crystal	space group	functional	remark	V/N [Å³ per atom]	observed
TaNb3Pt8	Immm	r2SCAN	-	16.2	-
Lu8CNO6	Fm-3m	MACE-MPA-0 (machine-learned potential)	-	13.2	-
CaZn3In4N4	I4mm	PET-OMAD-S (machine-learned potential)	doubtful: it relaxed to a cell whose proportions differ from the given one's by over 8%	15.6	-
Ga4Cu2NiSr	R-3m	SevenNet-0 (machine-learned potential)	-	17.2	-
Zn3Mg3SeO5	R32	r2SCAN	-	13.0	-
Li3TeF	Pm-3m	r2SCAN	-	14.6	-
Co3Hf2Sc2	R-3m	r2SCAN+rVV10	-	16.7	-
Mo2NbTi	Fm-3m	PET-MAD-S 1.6 (machine-learned potential)	-	16.5	-
Ga6Nb12BC5	P-31m	BEEF-vdW	-	14.7	-
MgGe2O5	C2/c	HSE06	-	11.2	-
Ga8Cd2Sb8TeS	Pm	r2SCAN	-	29.0	-
CoMnSe2	P-4m2	rVV10	doubtful	19.8	-
ZnHg2Te3	I-4m2	PET-MAD-S 1.6 (machine-learned potential)	-	33.0	-
Zr2N2O	I4/mmm	SevenNet-0 (machine-learned potential)	-	18.3	-
Sn2Mg8Se5STe4	Pm	SevenNet-0 (machine-learned potential)	-	24.2	-
Sn3Cu4SiP8	C2	PET-MAD-S 1.6 (machine-learned potential)	-	20.2	-
Ti4CO	I41md	r2SCAN	-	12.6	-
Rh4IrCo3Ti4	P2/c	MACE-MPA-0 (machine-learned potential)	-	13.7	-
Cu5Ag	Cmmm	SevenNet-l3i5 (machine-learned potential)	-	12.9	-
Sn2PbSrO6	I-42m	PBEsol	-	13.4	-
Al2Co3Ti	P4/mmm	MACE-MPA-0 (machine-learned potential)	-	12.2	-
GaHg2Cu5	Fmmm	r2SCAN	-	14.2	-
W5Nb4	I4/mmm	r2SCAN+D3(BJ)-ATM	-	16.6	-
LiNaPo2Se2S2	F222	r2SCAN	-	24.7	-
CdK2CsF5	Immm	r2SCAN	-	19.5	-
AlPd2Sr	R-3m	PBEsol	-	21.5	-
niobium tetratelluride	P4/mcc	r2SCAN	-	30.3	volume 27.67 Å³/atom (diffraction)
NiMnCo6Fe8	Fmmm	MACE-MPA-0 (machine-learned potential)	-	11.6	-
Ga3NP2	Imm2	r2SCAN	-	16.9	-
Ni3Y2B6	Cmmm	r2SCAN	-	10.5	-
calcium stannate	R-3	PBEsol	-	13.3	volume 13.29 Å³/atom (diffraction)
V2Hf2SiGe	Cmcm	MACE-MPA-0 (machine-learned potential)	-	16.3	-